A neutral missing strontium atom (VSr) (11-fold site) in Sr6PtBi2 (P-62m) (27-atom cell, from the pure elements) was studied in r2SCAN meta-GGA, where its E_form equals 0.99 eV.
Zr10Ga6N (P-31m) was studied in MACE-MPA-0 (machine-learned potential) (remark: without LO-TO splitting), where its highest optical phonon frequency at Γ equals 349 1/cm.
Substitutional zinc on the gold site (ZnAu) in Sc4Ir2Au (R-3m) (1 in 4) was studied in DFT (PBEsol), where its substitution energy E_sub equals 0.90 eV.
Within r2SCAN meta-GGA, Mg2LaPt2 (Fmmm) is found to have a lattice parameter a of 5.820 angstrom, a unit cell dimension b of 5.827 angstrom, a c-axis length of 12.46 angstrom, a volumetric mass density of 9.080 g/cm³, a mean distance to the closest neighbouring atom of 2.803 angstrom and an average distance between Mg and its 8 nearest neighbours of 2.806 angstrom.
Sc6Se5S(010) surface (C2/m) (5.7 Å film) was studied in HSE06 hybrid DFT, where its WF equals 2.88 eV.
V5GaAl2(100) surface (I4/mmm) (7.3 Å film) was studied in HSE06 hybrid DFT, where its WF equals 4.54 eV.
Within MS-B86bl, substitutional lead on the indium site (PbIn) in MgRh3In2 (P-3m1) (1 in 12) (remark: doubtful: it includes the strain energy of another functional's geometry) is found to have a substitution energy E_sub of 0.86 eV.
Mg4As7P (P1) was studied in DFT (PBEsol), where its formation energy from the elements equals -0.24 eV per atom.
Substitutional palladium on the iridium site (PdIr) in D019 WIr3 (1 in 18) was studied in DFT-LDA, where its electronic DOS in a window of about ±0.4 eV centered on the Fermi energy equals 0.606 states/eV per atom.
Ag2In (Pnma) was studied in DFT (PBEsol), where its mean atomic volume equals 18.2 Å^3/atom.
Within DFT-LDA, Ca2CdAs2(100) surface (Cmc21) (8.6 Å film) is found to have a computed lowest direct bandgap of 0.502 eV. Experiment gives bulk Ca2CdAs2 (Cmc21) a band gap of 1.0 eV (UV/vis absorption).
Within HSE06 hybrid DFT, Au3Zn7Cu (Cm) is found to have a mean atomic volume of 15.0 Å^3/atom.